DFT results

Q: What does DFT (r2SCAN) give for Al<sub>2</sub>BiLaO<sub>6</sub> (I-42m) (-0.5% axial strain in the [001] direction)?
A: The cell volume per atom is 11 Å^3/atom.

Task: estimate the PET-OMAD-S (machine-learned potential) result for thortveitite-type In2Ge2O7 (C2/m) (-0.5% uniaxial strain along [001]).
Answer: cell volume per atom 13 Å^3/atom
Experimentally, unstrained In2Ge2O7 (C2/m) has a volume of 12.73 Å³/atom (300 K, diffraction).

Task: estimate the DFT (PBEsol) result for cubic spinel Ga<sub>2</sub>ZnO<sub>4</sub> (+1% axial strain in the [111] direction).
Answer: strain-induced change in total energy 0.736 meV atom⁻¹ and uniaxial stress σ (positive in tension) 2.836 GPa

Q: What does PET-OMAD-S (machine-learned potential) give for CsCu3S2 (P-3m1)?
A: The cell volume per atom is 26 Å^3/atom.

Q: What does PET-MAD-S 1.6 (machine-learned potential) give for Ga<sub>5</sub>InAs<sub>2</sub>Sb<sub>4</sub> (P3m1)?
A: The lowest zone-center optical phonon frequency (negative if imaginary) is 30.43 cm⁻¹.

Q: What does PBE+U give for Cr<sub>3</sub>BaO<sub>6</sub> (C2/m)?
A: The heat of formation is -2.4 eV atom⁻¹.

Task: estimate the PET-MAD-S 1.6+D3(BJ) (machine-learned potential) result for Ga4TeSe3 (P3m1) (-1% biaxial strain in the (0001) plane).
Answer: cell volume per atom 25 Å^3/atom

Task: estimate the DFT (PBEsol) result for R8 Ge.
Answer: near-Fermi-level density of states (DOS, window half-width ≈ 0.2 eV) 0.148 states/eV per atom

Q: What does DFT (PBE) give for TiAl<sub>2</sub>SrO<sub>6</sub> (Imm2) (ε<sub>biax</sub> = -3% in the (010) plane)?
A: The average of the two in-plane principal stresses (tension taken as positive) is -9.882 GPa.

Task: estimate the mBJ result for Cd<sub>2</sub>TeSe (P-4m2) (ε<sub>biax</sub> = -1.5% in the (001) plane).
Answer: theoretical E<sub>g</sub> 1.6 eV

Task: estimate the SevenNet-0 (machine-learned potential) result for VTa<sub>2</sub>C<sub>3</sub> (Immm).
Answer: heat of formation -0.6 eV atom⁻¹

Q: What does PET-OMat-S (machine-learned potential) give for AlGa<sub>4</sub>In<sub>3</sub>As<sub>8</sub> (Pm) (remark: without LO-TO splitting)?
A: The highest optical phonon frequency at Γ is 330 cm⁻¹.

Q: What does DFT (PBEsol) give for NaK<sub>3</sub>S<sub>2</sub>O<sub>8</sub> (P-3m1) (remark: doubtful)?
A: The hole eff. mass (directional harmonic avg.) is 5.206 m_e.

Task: estimate the DFT (r2SCAN) result for TaCr<sub>3</sub>RbO<sub>9</sub> (Pmn2<sub>1</sub>).
Answer: net magnetic moment μ 0.4 μB/atom

Q: What does PBE0 give for RbMgBi (P4/nmm) (on the lattice of KMgBi)?
A: The theoretical minimum direct energy gap is 1.846 eV.

Task: estimate the DFT (PBE) result for TiMoCN (R3m).
Answer: crystallographic density D<sub>x</sub> 6.988 g/cm3, mean NN distance 2.128 Å, unit-cell parameter a 3.042 Å, c 15.10 Å and mean bond length between the Mo site and its 6 nearest neighbours 2.188 Å

Task: estimate the SCAN result for Al<sub>2</sub>RhRu (P2/m).
Answer: near-Fermi-level density of states (DOS, window half-width ≈ 0.4 eV) 0.327 states/eV per atom

Task: estimate the DFT (r2SCAN) result for Ga<sub>3</sub>Ag<sub>3</sub>TaY (P-4m2) (ε<sub>biax</sub> = +1% in the (110) plane).
Answer: cell volume per atom 19 Å^3/atom

Q: What does GLLB-SC give for Hf3Si3N8 (Pm) (on the lattice of Ge3Si3N8)?
A: The theoretical E<sub>g</sub> is 2.8 eV.

Q: What does HSE06@PBE give for GaLaSrO<sub>4</sub> (I4mm) ((100)-plane biaxial strain: -1.5%, cell clamped out of plane)?
A: The theoretical E<sub>g</sub> is 5.2 eV.

Task: estimate the vdW-DF2 result for NiSi (P6<sub>3</sub>/mmc) (wurtzite-type initial configuration).
Answer: theoretical E<sub>g</sub> 0.0 eV
In experiments on NiSi (Pnma), the band gap is 0 eV (a metal, no gap).

Task: estimate the PET-OMat-S (machine-learned potential) result for ZnMg<sub>3</sub>O<sub>4</sub> (Pm-3m) (ε<sub>biax</sub> = +1% in the (001) plane) (remark: without LO-TO splitting).
Answer: highest optical phonon frequency at Γ 513 cm⁻¹

Task: estimate the DFT (PBEsol) result for PbSi<sub>3</sub>C<sub>2</sub>Ge<sub>2</sub> (P3m1).
Answer: crystallographic density D<sub>x</sub> 5.487 g/cm3, mean NN distance 2.080 Å, unit-cell parameter a 3.637 Å, c 12.17 Å and mean bond length between the Pb site and its 3 nearest neighbours 2.269 Å

Task: estimate the MACE-MPA-0 (machine-learned potential) result for Ni<sub>2</sub>Zr<sub>2</sub>Ge<sub>3</sub>Si (Pm).
Answer: lowest zone-center optical phonon frequency (negative if imaginary) 64.85 cm⁻¹

Q: What does DFT-LDA give for Co<sub>2</sub>OS (R-3m) (alternating spin-up and spin-down (0001) planes) (remark: doubtful: it includes the strain energy of another functional's geometry)?
A: The ΔE vs. the FM-initialized calculation is -27.49 meV per Co atom.

Task: estimate the DFT (PBE) result for zinc-blende ScN (F-43m).
Answer: cell volume per atom 15 Å^3/atom
Measurements on ScN (Fm-3m) find a volume of 11.46 Å³/atom (diffraction).

Q: What does MACE-MPA-0 (machine-learned potential) give for Ta<sub>2</sub>NbO<sub>6</sub> (P-3m1) (remark: doubtful: it relaxed to a cell whose proportions differ from the given one's by over 8%)?
A: The heat of formation is -2.5 eV atom⁻¹.

Q: What does optB88-vdW give for InBPSb (R3m)?
A: The C13 is 30.44 GPa, the C33 is 165.5 GPa, the C44 is 33.88 GPa, the VRH Poisson's ratio is 0.240, the empirically predicted hardness H<sub>V</sub> is 6.429 GPa and the longitudinal wave speed c<sub>L</sub> in a polycrystal is 4.954 km s⁻¹.

Q: What does DFT-LDA give for Nb<sub>2</sub>HfO<sub>6</sub> (C222) (remark: doubtful: it includes the strain energy of another functional's geometry)?
A: The heat of formation is -2.7 eV atom⁻¹.

Task: estimate the DFT (PBE) result for Tl2Te5 (I4/m) (remark: doubtful: the gap is so narrow that the bands may be inverted).
Answer: hole eff. mass (directional harmonic avg.) 0.243 m_e

Q: What does SevenNet-l3i5 (machine-learned potential) give for PdCoPt3Ni3 (P-4m2)?
A: The heat of formation is -0.1 eV atom⁻¹.

Task: estimate the DFT-LDA result for WMoO6 (P4cc) (-0.8% biaxial strain in the (001) plane).
Answer: cell volume per atom 13 Å^3/atom